First-principles data

Crystal	Symmetry	Functional	Result	experimental value
Pb2(BO3)F	P3m1, #156	PBEsol	volume 17 A^3/atom	Pb2(BO3)F (P63/m): volume = 15.75 Å³/atom (296 K, diffraction)
Rb2ScInO4	P-3m1, #164	HSE06	calculated energy gap 4.2 eV	-
Zn3TeO6	R3	r2SCAN+rVV10	hole effective mass in the heaviest direction 6.58 m_0; VB1–VB2 splitting at the VBM 0.11 eV; minimum energy separation to the next conduction band for states near the CBM 4.30 eV; minimum VB1–VB2 splitting over states near the VBM 0.00 eV; magnitude of the exchange splitting of the conduction band edge 0.00 eV; absolute VBM offset between spin channels 0.00 eV	-
monoclinic Nb6C5	-	r2SCAN	enthalpy of formation -0.7 eV atom⁻¹	-
Sc2CCl2	R-3m, #166	vdW-DF3-opt2	magnetic moment 0.0 μB per atom	-
Sr3Bi4I2	I4/mmm	rev-vdW-DF2	volume 36 A^3/atom	-
Zr2NiPt5	P4/mmm, #123	r2SCAN	volume 16 A^3/atom	-
KTaTe3	P63/mmc, #194	r2SCAN+rVV10	magnetic moment 0.0 μB per atom	-